First-principles data

formula  space group  case  experiment  theory  remark  result
gamma-InSe  -  freestanding sheet, 1-layer  InSe (layered, R3m): electron affinity 4.45 eV (few layers)  rev-vdW-DF2  -  EA 4.69 eV
MnS2O6F2  P-3  freestanding sheet, 1-layer  -  MACE-MPA-0+D3(BJ) (machine-learned potential)  -  cleavage energy 0.17 J/m^2
CaMg5Ag2  Immm  -  -  PET-OMat-S (machine-learned potential)  -  lowest zone-centre optic mode frequency (negative when imaginary) 73.40 cm-1
La2Pt3As  Fmmm  Bi(As) center, 1 of 6 replaced  -  vdW-DF2  doubtful: it includes the strain energy of another functional's geometry  energy of substitution 1.22 eV
SnSi5C2Ge4  P1  neutral Sn(Si) center (site 5 of 5), 24-atom simulation cell  -  LDA  doubtful: the cells may differ in a second way, such as a distortion that only some of them made, so their differences needn't come from the stated change  DOS within ~0.4 eV of E_F 0.225 states/eV per atom
AuAg2In  I-4m2  (100) slab, t_film = 6.3 Å  -  HSE06  -  DOS within ~0.2 eV of E_F 0.252 states/eV per atom
CaCu2Zn2  I4/mmm  (100) slab, t_film = 8.2 Å  -  HSE06  -  DOS within ~0.2 eV of E_F 0.349 states/eV per atom
AlB3As4  R3m  (11-20) slab, t_film = 7.0 Å  -  r²SCAN  -  average nearest-neighbour interatomic distance 2.082 angstrom; slab thickness between the outermost nuclei 6.592 angstrom; shortest interatomic distance 1.996 angstrom
Ba2P  Fd-3m  (001) slab, t_film = 9.8 Å  -  r²SCAN  -  electron work function 2.25 eV
InGaBi2  C2/m  (110) slab, t_film = 8.5 Å  -  HSE12s  -  electron work function 4.09 eV
Sn4Si4CGe7  Pm  neutral V(Sn) center (site 2 of 4), 32-atom simulation cell  -  HSE06  -  DOS within ~0.4 eV of E_F 0.186 states/eV per atom
Ca3Mg7In4  P-1  neutral Ca-on-Mg antisite (next to 2 Ca, 3 In and 5 Mg), 28-atom cell, from the pure elements  -  vdW-DF  doubtful: it includes the strain energy of another functional's geometry  E_f 0.30 eV
Ti10PdSb5  C2  neutral C(i) center, 32-atom simulation cell  -  HSE06  -  DOS within ~0.4 eV of E_F 0.546 states/eV per atom
Cs2RbNbOF5  I4mm  (100) slab, t_film = 9.9 Å  -  r²SCAN  doubtful: the average over energy may be far from the value at the Fermi level itself, and can even change the other way  DOS within ~0.2 eV of E_F 0.600 states/eV per atom
CaIn2SnBi2  Pmc2_1  (110) slab, t_film = 8.6 Å  -  LDA  doubtful: it includes the strain energy of another functional's geometry  surface energy σ 0.51 J/m^2
Mn3Ir2Pt10Ga  P4mm  pair in the middle configuration  -  LDA  -  DOS within ~0.4 eV of E_F 0.839 states/eV per atom; spin polarisation in the vicinity of the Fermi level 34.71 %; total magnetic moment per cell 11.23 μB; largest local magnetic moment (spin contribution) 3.593 μB